KCu4MgV3O13 (P21/m): calculated and measured properties

Volume
- calculated, r2SCAN: 11.97 Å³/atom
- calculated, r2SCAN+U: 12.04 Å³/atom
- measured: 12.12 Å³/atom (diffraction)